DFT results

L12 Fe3Ga | HSE03 (remark: without LO-TO splitting) | highest zone-center phonon frequency: 285 cm-1
Ba2CaWO6 [C2/m] | DD-r2SCANH | calculated band gap: 5.3 eV; vs experiment: Ba2CaWO6 (I4/m): optical gap 3.6 eV (at room temperature, from the onset of optical absorption)
monoclinic VP4 [C2/m, No. 12] | DFT-r2SCAN | volume: 16 Å³/atom
rhombohedral Ta3Cr2 [R-3m, No. 166] | PET-OMat-S (machine-learned potential) | bulk modulus: 203 GPa
rhombohedral BiAlF6 [R-3, No. 148], under 8 GPa | DFT-PBEsol | lowest optical phonon at the zone centre (negative if imaginary): 100.2 cm⁻¹
trigonal CaNi2AgZn2 [P-3m1, No. 164] | DFT-r2SCAN | formation energy: -0.1 eV/atom
trigonal C7Ge4Si [P3m1, No. 156] | PET-OMat-S (machine-learned potential) (remark: doubtful: the cell is unstable against strain in DFT) | elastic constant C44: 4.38 GPa | Poisson's ratio (Hill average): 0.342
cubic MoNi2 [Fd-3m, No. 227] | DFT (LDA) | formation energy: 0.0 eV/atom
orthorhombic Sc2NiZn [Amm2, No. 38] | r2SCAN+rVV10 | volume: 17 Å³/atom
Ti2VC3 [P-3m1] | DFT-HSE06 | formation energy: -0.9 eV/atom
orthorhombic ZnSiSb2 [Pna21, No. 33] | DFT-r2SCAN | mean electron effective mass: 0.31 m_e
triclinic GaPOS3 [P1, No. 1] | DFT-HSE06 | calculated band gap: 4.2 eV